{"compound": "BaGe2Te5", "space_group": "P1", "method": "r²SCAN+rVV10", "volume [Å3/atom]": 35}
{"compound": "NASICON-type BaZr4(PO4)6", "method": "r2SCAN", "volume [Å3/atom]": 15, "measured": "volume = 14.77 Å³/atom (diffraction)"}
{"compound": "NaAlF4 (sodium tetrafluoroaluminate)", "space_group": "Cmcm", "method": "r2SCAN", "volume [Å3/atom]": 12, "measured": "volume = 11.86 Å³/atom (293 K, diffraction)"}
{"compound": "RbKPdP2", "space_group": "Cmcm", "method": "r²SCAN+rVV10", "volume [Å3/atom]": 26}
{"compound": "ZnSb2", "space_group": "P4_32_12", "method": "r2SCAN", "volume [Å3/atom]": 27}
{"compound": "NaCa2Y2AsS4", "space_group": "C2/m", "method": "r²SCAN+rVV10", "volume [Å3/atom]": 23}
{"compound": "GeSbTe", "space_group": "P3m1", "method": "r²SCAN+rVV10", "volume [Å3/atom]": 29}
{"compound": "Y2W3O12 (yttrium tungstate)", "space_group": "Pbcn", "method": "r²SCAN0", "volume [Å3/atom]": 17}
{"compound": "Al6Si6B7N7Se6", "space_group": "P3", "method": "r²SCAN+rVV10", "volume [Å3/atom]": 17}
{"compound": "Co2Ti10N5I3", "space_group": "P-4m2", "method": "r2SCAN", "volume [Å3/atom]": 18}
{"compound": "MgAl2SiO6", "space_group": "R3", "method": "r2SCAN", "volume [Å3/atom]": 9}
{"compound": "Ti2Nb2W3Si4N13", "space_group": "P3m1", "method": "r2SCAN", "volume [Å3/atom]": 10}
{"compound": "LiBe2GaTe4", "space_group": "I-42m", "method": "r2SCAN", "volume [Å3/atom]": 26}
{"compound": "YTc4Si2", "space_group": "Cmmm", "method": "PBEsol", "volume [Å3/atom]": 16}
{"compound": "Li3Ti4NiPt3In3Sn", "space_group": "Cm", "method": "r²SCAN+rVV10", "volume [Å3/atom]": 16}
{"compound": "TaBP2O9", "space_group": "I-4c2", "method": "r2SCAN", "volume [Å3/atom]": 12}